Simulation summary

Task: estimate the rVV10 result for SiH3I (Pmn2_1) (pressure: 4.5 GPa).
Answer: lowest zone-center optical phonon frequency (negative if imaginary) 60.71 cm-1

Q: What does Stillinger-Weber (force field) give for ordered Cd0.5Hg0.5Se0.25S0.75 (C2)?
A: The average volume per atom is 25.7 Å3/atom.

Q: What does r2SCAN give for Cs4TlI4Cl (I4) (-0.8% uniaxial strain along [100])?
A: The lowest zone-center optical phonon frequency (negative if imaginary) is 22.62 cm-1.

Task: estimate the SOGGA result for Ag2CdSiSe3Te (Cm).
Answer: Debye temperature from elastic constants 179.1 K

Q: What does PBEsol give for wurtz-stannite Cu2CdSiS4 (-1.5% uniaxial strain parallel to [010])?
A: The strain energy is 1.090 meV atom⁻¹ and the applied uniaxial stress (σ > 0 for tension) is -1.237 GPa.

Task: estimate the HSE06+BSE result for rhombohedral lanthanum aluminum oxide ((10-10)-plane biaxial strain: +1.6%).
Answer: n_BSE(589 nm) 2.157
Measurements on unstrained LaAlO3 (R-3c) find a refractive index of 2 (at 1240 nm, spectroscopic ellipsometry).

Task: estimate the GFN1-xTB (tight binding) result for ordered W0.75Mo0.25Se2 (P-6m2) ((0001)-plane biaxial strain: -2.4%) (remark: doubtful: it relaxed to a cell whose proportions differ from the given one's by over 8%; without LO-TO splitting).
Answer: highest optical phonon frequency at Γ 318 cm-1

Q: What does r2SCAN give for SrHfF6 (R-3m)?
A: The ΔHf is -4.10 eV per atom.

Q: What does PET-OMAD-S (machine-learned potential) give for W8NbMo (P-1) ((001) biaxial strain, ε∥ = -4.5%, ε⊥ = 0) (remark: without LO-TO splitting)?
A: The highest optical phonon frequency at Γ is 299 cm-1.

Task: estimate the PBEsol result for Zr2Nb2CN (P2/m).
Answer: density 7.370 g/cm^3, average distance from each atom to its closest neighbor 2.186 angstrom, lattice parameter along the a axis 5.117 angstrom, lattice constant b 3.224 angstrom, unit cell dimension c 5.424 angstrom and β (conventional cell) 96.99 deg

Q: What does r2SCAN give for ordered CuGa0.5Al0.5O2 (Pmma)?
A: The electron effective mass is 0.56 m0.

Task: estimate the HSE06 result for WMoIrCo (Pmmm).
Answer: average volume per atom 13.7 Å3/atom

Q: What does HSE06 give for AlGeTe2 (R-3m) (lattice fixed to that of InGeTe2) (remark: without LO-TO splitting)?
A: The highest optical phonon frequency at Γ is 208 cm-1.

Q: What does vdW-DF-C09 give for PdSi2 (Fm-3m) (lattice fixed to that of NiSi2) (remark: without LO-TO splitting)?
A: The highest optical phonon frequency at Γ is 392 cm-1.

Task: estimate the SevenNet-0 (machine-learned potential) result for ordered Sn0.125Ge0.125Si0.75 (Pmm2) (+3% [010]/[001] shear strain) (remark: without LO-TO splitting).
Answer: highest optical phonon frequency at Γ 421 cm-1

Q: What does r2SCAN give for CuTaN2 (copper tantalum nitride) (P4/mmm)?
A: The calculated electronic band gap is 0.00 eV.
Experiment gives CuTaN2 (R-3m) an optical gap of 1.5 eV (powder, diffuse reflectance).

Q: What does HISS give for YV2Ga2 (I4/mmm) (at 20 GPa)?
A: The DOS within ~0.2 eV of EF is 0.591 states/eV per atom.

Task: estimate the G0W0+BSE result for antifluorite dilithium oxide.
Answer: n_BSE(589 nm) 1.715
Measurements on it find a refractive index of 1.644 (at 589 nm, handbook value).

Task: estimate the HSE06 result for CoWF6 (R-3) (remark: doubtful).
Answer: calculated electronic band gap 1.80 eV

Q: What does SOGGA11 give for ordered Sr2Zn0.5Cd0.5Bi2 (Cm)?
A: The average volume per atom is 37.3 Å3/atom.

Task: estimate the HSE06 result for ordered Mg0.25Zn0.75O (I-42m).
Answer: calculated electronic band gap 3.05 eV
Experiment gives Mg0.25Zn0.75O (alloy, wurtzite, P63mc) a band gap of 3.8 eV (film, 300 K, optical absorption).

Q: What does PBEsol give for Ta2Sn (I4/mmm)?
A: The compression modulus is 179 GPa.

Q: What does PBEsol give for Na3HF2 (Immm)?
A: The average volume per atom is 12.8 Å3/atom.

Q: What does HSE06 give for CuSnF6 (P-1)?
A: The average volume per atom is 14.4 Å3/atom.
As measured, it has a volume of 13.44 Å³/atom (diffraction).

Q: What does SevenNet-0 (machine-learned potential) give for TiNb3C4 (Pm-3m) (on the lattice of Nb3CrC4)?
A: The lowest zone-center optical phonon frequency (negative if imaginary) is 118.6 cm-1.

Q: What does LDA give for RbCrSe2 (R3m)?
A: The largest on-site spin moment is 2.830 μ_B.

Q: What does MACE-MPA-0+D3(BJ) (machine-learned potential) give for K5AuSb2 (R-3m)?
A: The lowest zone-center optical phonon frequency (negative if imaginary) is 33.37 cm-1.

Q: What does PBEsol give for Mg4VPAs6 (Cm)?
A: The ΔHf is -0.17 eV per atom.

Task: estimate the HSE06 result for CuScGeS4 (I-4).
Answer: calculated minimum direct band gap 2.970 eV

Task: estimate the HISS result for Ni2CuAuSn8 (I4/mmm).
Answer: average volume per atom 21.6 Å3/atom

Q: What does r2SCAN give for TlNO3 (thallium mononitrate) (R3m) (remark: doubtful: it relaxed to a cell whose proportions differ from the given one's by over 8%)?
A: The electron effective mass is 1.60 m0.

Q: What does r2SCAN give for Pd7In (I4/mmm) (+3% uniaxial strain along [100], other dimensions held) (remark: without LO-TO splitting)?
A: The highest optical phonon frequency at Γ is 194 cm-1.